Compound, Space group, Method, Mean atomic volume [Å³/atom], experimental value
SnRaF4, P4/nmm, r²SCAN+rVV10, 17.5, -
MgCr2O2(PO4)2, P-1, r²SCAN+U, 10.8, -
cubic perovskite HgCsF3, Pm-3m, r2SCAN meta-GGA, 19.3, volume 19.09 Å³/atom (diffraction)
PuRhBi, Pnma, r2SCAN meta-GGA, 23.2, -
Sc2MgZn3, P-3m1, r2SCAN meta-GGA, 17.9, -
Ba2MgAlTe5, Cmc21, r²SCAN+rVV10, 34.2, -
Au2Li, Cmcm, r2SCAN meta-GGA, 16.1, -
Bi2TbNa3S6, C2/m, r2SCAN meta-GGA, 23.6, -
Y3Mg2Pd3, P63/mcm, r2SCAN meta-GGA, 21.8, -
ZrMg2Sc, P4/mmm, r2SCAN meta-GGA, 22.5, -
InCaTlCl6, P-31c, r²SCAN+rVV10, 30.2, -
InBiS2, P21/m, r²SCAN+rVV10, 27.6, -
CdCeRbS3, Cmcm, r²SCAN+rVV10, 28.4, -
potassium aurate, Pmmm, r2SCAN meta-GGA, 15.9, volume 15.75 Å³/atom (diffraction)
CaLa2GaO, P4/mmm, r2SCAN meta-GGA, 24.1, -
OsScBiO6, P-31c, r2SCAN meta-GGA, 13.1, -